Calculated properties

Crystal; Space group; Method; Remark; Result; observed
tetragonal magnesium aluminum sulfide MgAl2S4; I-4; evGW0 from PBE; -; evGW0 direct band gap 5.41 eV; MgAl2S4 (Pnma): band gap = 4.14 eV (single crystal, 300 K, optical energy gap)
Na3Ni5O10Br2; Cm; r2SCAN+rVV10; -; calculated VBM–CBM gap 0.38 eV; -
tetragonal lithium chromium titanium oxide LiCrTi2O6; I41/amd; r2SCAN meta-GGA; -; "max. atomic moment 2.32 μ_B; μ_0M_s 0.00 T; ferromagnetic stabilization energy relative to the lowest competing magnetic order -4 meV per magnetic atom"; -
monoclinic O8 Rb3 Se2; C2/m; r2SCAN meta-GGA; the magnetic order is undecided; net spin moment 0.08 μB per atom; -
triclinic Li2 O12 P4 Sr1; P1; HSE06 hybrid DFT; -; ΔEf -2.47 eV per atom; -
tetragonal intermetallic CaNi4Pt4Al4; I4/mmm; DFT (PBE); -; ΔEf -0.62 eV per atom; -
orthorhombic magnesium copper phosphide MgCuP; Pnma; r2SCAN+rVV10; -; net spin moment 0.00 μB per atom; -
tetragonal Ge1 Mg2 Se4; I-4; HSEsol; -; calculated VBM–CBM gap 2.59 eV; Ge1 Mg2 Se4 (orthorhombic, Pnma): band gap = 2.02 eV (single crystal)
rhombohedral HgTiO3; R3c; r2SCAN meta-GGA; -; calculated VBM–CBM gap 1.85 eV; -
La2TaSbO8; C2; DFT (PBEsol); -; net spin moment 0.00 μB per atom; -
Ca3Ir3Ge5; R3m; r2SCAN meta-GGA; -; "theoretical density 7.66 g/cm³; formation energy ΔEcp relative to the most competing phases 159 meV/atom; cohesive energy (E_coh) 4.83 eV per atom; density of states at the Fermi energy 0.41 per eV per atom"; -
orthorhombic strontium lanthanum titanium oxide SrLaTiO4; Fmm2; r2SCAN+U; -; "max. atomic moment 0.61 μ_B; μ_0M_s 0.00 T; ferromagnetic stabilization energy relative to the lowest competing magnetic order -19 meV per magnetic atom"; -